DFT results

BaAl2TiO6 in R32; mBJ; computed direct band gap: 2.203 eV
AlSbSe₂Te in R3m; LDA; computed direct band gap: 0.424 eV
In4N3Cl3, sheet; HSE06@PBE; computed direct band gap: 1.972 eV
Al₂LaO₆Y in Imm2, (001) plane strained biaxially by +1.5%; GW (G0W0 from PBE); computed direct band gap: 6.189 eV
MoS₂SeTeW, freestanding sheet, uniaxially strained by +1.6% along a shortest lattice vector; LDA; computed direct band gap: 1.603 eV
zinc-blende Si₀.₅Ge₀.₅; GW (G0W0 from PBE); computed direct band gap: 2.562 eV
Ta3N5 in Imm2; r2SCAN; computed direct band gap: 1.773 eV
Ba2PbP2 in Cmc21, on the lattice of Ba2PbAs2; PBE0@PBE; computed direct band gap: 1.574 eV
ordered In₀.₂₅Ga₀.₇₅P in P4̄m2; PBEsol0; computed direct band gap: 2.847 eV
Mg₃S₇SeZn₅ in P3m1, (112̄0) plane strained biaxially by -1%; HSE06@PBE; computed direct band gap: 2.848 eV
matlockite ClFPb, (001) plane strained biaxially by -1.5%; r2SCAN; computed direct band gap: 3.968 eV [experimental value: unstrained ClFPb (P4/nmm): optical gap = 4.59 eV (single crystal, transmission edge)]
wurtzite aluminum nitride, (0001) plane strained biaxially by -2.4%; AM05; computed direct band gap: 4.629 eV [experimental value: unstrained AlN (wurtzite, P63mc): band gap = 6.2 eV (300 K, direct)]
Li₂O₆WZr in R3, (0001) plane strained biaxially by -1.5%; PBE; computed direct band gap: 3.207 eV
AlBP₂ in R3m; HSE06@PBE; computed direct band gap: 2.302 eV
ordered In₀.₅Al₀.₅N in Cm; HSE06+D3(BJ); computed direct band gap: 2.520 eV [experimental value: In0.5Al0.5N (alloy, wurtzite, P63mc): optical gap = 2.56 eV (film, sputtered on sapphire, degenerate n-type 10^20-10^21 cm-3, Burstein-Moss shifted)]
silicon pyrophosphate in P6₃/m, (0001) plane strained biaxially by +3%; HSE06@PBE; computed direct band gap: 7.840 eV